DFT results

hexagonal Sc₆CoAl₂ (P6̄2m, #189) was studied in DFT (r2SCAN), where its net magnetization equals 0.3 Bohr magnetons per atom.
Within DFT (r2SCAN), the 121Sb Mössbauer spectrum of orthorhombic AgScSbS₄ (Imma, #74) is found to have a Sb isomer shift relative to InSb of -3.83 mm/s, an antimony nuclear quadrupole coupling e²Qq of 1.82 mm/s, an EFG tensor eigenvalue V_zz for Sb of -4.15 ×10²¹ V/m² and a Sb quadrupolar asymmetry parameter η_Q of 0.50.
triclinic Cu₂TiV₃(PO₄)₆ (P1, #1) was studied in r²SCAN+U, where its calculated bandgap energy equals 0.0 eV.
Within DFT (r2SCAN), hexagonal LaVSi₃ (P6₃/mmc, #194) is found to have an ε_1 at 633 nm of 16 and an imaginary part of the dielectric function at 633 nm of 25.
Within DFT (r2SCAN), orthorhombic Sc₂Ir₃Ga₉ (Cmcm, #63) is found to have a Bader partial charge averaged over Sc sites of 1.55 e, a Bader partial charge averaged over Ir sites of -1.55 e and a Bader partial charge averaged over Ga sites of 0.17 e.
monoclinic Rb₂PuAs₂O₆ (C2/m, #12) was studied in DFT (r2SCAN), where its hole effective mass along the b axis equals 1.7 m0, its hole effective mass at 7° from the a* axis equals 3.0 m0 and its m_h* (7° from c) equals 19 m0.
Within DFT (r2SCAN), tetragonal LaB₂C₂ (P4/mbm, #127) (remark: metallic, and in good metals electrons carry most of the heat) is found to have a Wiedemann–Franz electronic thermal conductivity at 300 K of 51 W/(m·K), a bulk-to-shear modulus ratio of 1.41, a speed of longitudinal sound waves of 7.91 km/s, a shear wave velocity of 4.77 km/s, a Debye sound velocity v_D of 5.28 km/s, a Debye characteristic temperature of 694 K and an amorphous limit of the lattice thermal conductivity of 1.9 W/(m·K).
Within DFT (r2SCAN), Cs8ZrMo6O24 (C2/m) is found to have a volume of 21 Å³/atom. Experimentally, it has a volume of 20.17 Å³/atom (diffraction).